Calculated properties

formula  space group  case  theory  remark  result  lab value
Sn$_{3}$Si$_{2}$CGe$_{4}$  Imm2  -  PET-OMat-S (machine-learned potential)  -  ΔH$_{f}$ 0.20 eV/atom  -
FeB-type hafnium monosilicide  -  (100) face, d$_{slab}$ = 3.4 Å  GGA-PBEsol  -  electronic density of states near the Fermi level (within about 0.2 eV) 0.884 states/eV per atom  -
HfSn$_{3}$O$_{8}$  P2/m  -  GGA-PBEsol  -  mean nearest-neighbour (NN) distance of tin for a coordination number of 6 2.073 angstrom  -
K2Te  Fm-3m  -  r²SCAN  -  average volume per atom 45.7 Å^3/atom  volume 45.15 Å³/atom (diffraction)
sanmartinite (zinc tungsten oxide)  -  (001) face, d$_{slab}$ = 7.5 Å  GGA-PBE  -  EA 4.74 eV  -
Na$_{2}$TaNbO$_{6}$  R3  -  SevenNet-0 (machine-learned potential)  -  second-order elastic constant C$_{44}$ 40.38 GPa; Γ-point frequency of the computational cell's topmost phonon branch 899.3 cm^-1; Poisson's ratio (Voigt–Reuss–Hill average) 0.300; longitudinal acoustic velocity (polycrystalline average) 5.676 km/s; polycrystalline shear wave velocity 3.035 km/s; Θ$_{D}$ (elastic) 436.2 K  -
AuInAsCl  Pmn21  (100) surface, 4.1 Å film  GGA-PBE  -  ionisation energy 5.66 eV  -
lanthanum copper oxysulfide  P4/nmm  -  GGA-PBEsol  -  average volume per atom 16.2 Å^3/atom  volume 17.00 Å³/atom (diffraction)
BaSn  Cmcm  (100) face, d$_{slab}$ = 8.1 Å  MS2  doubtful: it includes the strain energy of another functional's geometry  specific surface energy 0.77 J m-2  -
selenium disulphide  C2  -  r2SCAN+D3(BJ)  doubtful: it includes the strain energy of another functional's geometry  enthalpy of mixing ΔH$_{mix}$ with respect to pure P3121 sulfur and P3121 selenium 26.51 meV per atom  -
RbNiCl3  P63/mmc  neutral Cl vacancy, 30-atom cell, from the pure elements  GGA-PBE  -  formation energy 1.76 eV  -
GaScN$_{2}$  R3m  (11-20) face, d$_{slab}$ = 8.3 Å  LDA  doubtful: it includes the strain energy of another functional's geometry  specific surface energy 1.70 J m-2  -
Al$_{4}$SbAs$_{3}$  P-43m  -  LDA  -  ΔH$_{f}$ -0.40 eV/atom  -
GaAl$_{5}$N$_{3}$P$_{3}$  P1  -  PBE+D3  -  calculated bandgap energy 0.41 eV  -
tantalum disilicide  I4/mmm  (100) face, d$_{slab}$ = 9.8 Å  GGA-PBE  -  electronic density of states near the Fermi level (within about 0.2 eV) 0.636 states/eV per atom  -
Pb$_{6}$TeS$_{2}$Se$_{3}$  Cm  -  GGA-PBE  -  ΔH$_{f}$ -0.47 eV/atom  -